Calculated properties

TaW₂Mo [P2/m, #10], -1% [010] uniaxial strain by PBEsol -> volume 15.9 A^3/atom
Ti4S3Se3Te2 [Pm] by PBE+D3(BJ) -> crystal density 5.074 g/cm3, mean nearest-neighbor separation 2.510 Å, cell parameter a 5.914 Å, b lattice parameter 3.434 Å, cell parameter along the c axis 12.56 Å, conventional unit-cell parameter β 90.11 degrees
InGa₂AlP₄ [Cm, #8], under +4.5% shear between [010] and [001] by PET-MAD-S 1.6+D3(BJ) (machine-learned potential) -> strain energy per atom 5.911 meV per atom, shear stress σ_s 1.974 GPa
SiO₂ [Fddd, #70], -0.5% (001) biaxial strain by PBEsol (remark: without LO-TO splitting) -> highest phonon wavenumber at q = 0 (without LO–TO splitting) 1251 cm⁻¹ [experiment: unstrained SiO2 (rutile (stishovite), P42/mnm): highest zone-centre phonon = 967 cm⁻¹ (Raman scattering)]
La₂PtVO₆ [P4/mmm, #123] by MACE-MPA-0 (machine-learned potential) (remark: without LO-TO splitting) -> highest phonon wavenumber at q = 0 (without LO–TO splitting) 648 cm⁻¹
NiSi₂ [Fm3̄m, #225], +3.6% strain along the [001] axis, no transverse cell relaxation by PET-OMat-S (machine-learned potential) -> lowest zone-center optical phonon frequency (negative if imaginary) 251.2 cm⁻¹
stannite-type Cu₂CoSiS₄, +1.6% (001) biaxial strain by LAK -> largest single-site spin moment (m_max) 2.441 Bohr magnetons
In3AlO6 [R3], +2.4% biaxial strain in the (10-10) plane by MACE-MPA-0 (machine-learned potential) -> volume 12.2 A^3/atom
MoAsI [Pnma, #62], +1% (001) biaxial strain by optB88-vdW -> computed E_g 0.00 eV
L10 CoNi by LDA -> density of electronic states g(E) within roughly 0.2 eV on either side of the Fermi level 1.121 states/eV per atom, average Fermi velocity 3.369 10⁵ m/s, spin polarization ratio near the Fermi energy -73.75 %, largest single-site spin moment (m_max) 1.689 Bohr magnetons [experiment: CoNi (Fm-3m): ordered moment = 1.8 μB (for Co, neutron diffraction)]
WCrO₆ [P4/mmm, #123], 3 GPa by vdW-DF-cx (remark: doubtful) -> DOS at E_F 0.606 states/eV per atom
ordered SnS₁.₅Se₀.₅ [P3m1, #156], 0.5 GPa by PBE+D3(BJ) -> volumetric change -1.693 %
V₂WTa [Fm3̄m, #225] by PBE -> volume 15.3 A^3/atom
ZrWO₅ [Pm, #6], +2% (001) biaxial strain by r2SCAN -> cell parameter a 3.960 Å, b lattice parameter 3.870 Å, cell parameter along the c axis 6.524 Å, crystal density 5.958 g/cm3, mean nearest-neighbor separation 1.903 Å, minimum first-shell distance around W 1.794 Å
Ga2InP3 [P3m1], -1.5% biaxial strain in the (0001) plane by r2SCAN -> CBM effective mass 0.12 m_e
InGaScAlO6 [R3], +3% uniaxial strain along [0001], other dimensions held by PBE -> CBM effective mass 0.33 m_e
ZrGeO₄ [I4̄m2, #119], 8 GPa by PBE -> computed minimum direct band gap 3.509 eV
2H-WSSe [P63mc] by PBE+D3(BJ) -> CBM effective mass 0.47 m_e
MoSeTe, sheet by PBEsol -> mean nearest-neighbor separation 2.577 Å, height difference Δz between the highest and lowest atoms 3.750 Å, cell parameter a 3.376 Å, b lattice parameter 5.825 Å, average distance from the Mo site to its 6 nearest neighbors 2.611 Å
Y6ScGaN8 [C2/m] by r2SCAN+rVV10 -> CBM effective mass 0.25 m_e
MoSSe [P3̄m1, #164] by PBE+D3(BJ) -> cell parameter a 3.219 Å, cell parameter along the c axis 12.45 Å, crystal density 6.150 g/cm3, mean nearest-neighbor separation 2.445 Å
Si₄C₃Ge [Cm, #8], -2% [001] uniaxial strain by PBEsol -> longest Si–neighbour distance in the first coordination sphere 1.994 Å, average lateral strain 0.496 %
Ag₄SnIn [R3, #146], 8 GPa by PBE -> volume 18.3 A^3/atom
ordered InP₀.₂₅As₀.₇₅ [P3m1, #156] by GFN1-xTB (tight binding) -> K_0 56 GPa